When Ga3PBi2 (space group P3m1) is calculated with GGA-PBEsol, the volume is 27.6 Å3/atom.
When Ni2IrTa3 (space group P4/mmm) is calculated with SOGGA, the volume is 14.4 Å3/atom.
We ran r²SCAN on InIr2Sc (space group Fm-3m) and found that its volume is 16.5 Å3/atom.
We ran GGA-PBEsol on Sn3Pb3SeS5 (space group Cm) and found that its volume is 25.7 Å3/atom.
We ran GGA-PBEsol on ZnPb3Se2Te2 (space group Amm2) and found that its volume is 30.0 Å3/atom.
We ran PET-OMat-S (machine-learned potential) on Cu3AsSe4 (space group P-43m) (pressurized to 1.5 GPa) and found that its volume is 21.6 Å3/atom.
We ran r²SCAN on Cu2AuSbS4 (space group I-42m) (+1% strain applied along the [001] axis) and found that its volume is 20.7 Å3/atom.
When Zn2SeTe (space group P-4m2) is calculated with r²SCAN, the volume is 25.6 Å3/atom.
When elpasolite InNaCs2F6 is calculated with SevenNet-l3i5 (machine-learned potential), the volume is 18.6 Å3/atom. Experiment gives InNaCs2F6 (Fm-3m) a volume of 17.65 Å³/atom (diffraction).
We ran r²SCAN on Cd3HgS4 (space group R3m) and found that its volume is 25.5 Å3/atom.
We ran GGA-PBEsol on MoV2O8 (space group Cm) and found that its volume is 13.1 Å3/atom. Experiment gives MoV2O8 (Cmm2) a volume of 13.18 Å³/atom (diffraction).
When Zn5Sr (space group P6/mmm) is calculated with PET-OMat-S (machine-learned potential), the volume is 19.1 Å3/atom. Measurements on Zn5Sr (Pnma) find a volume of 19.59 Å³/atom (diffraction).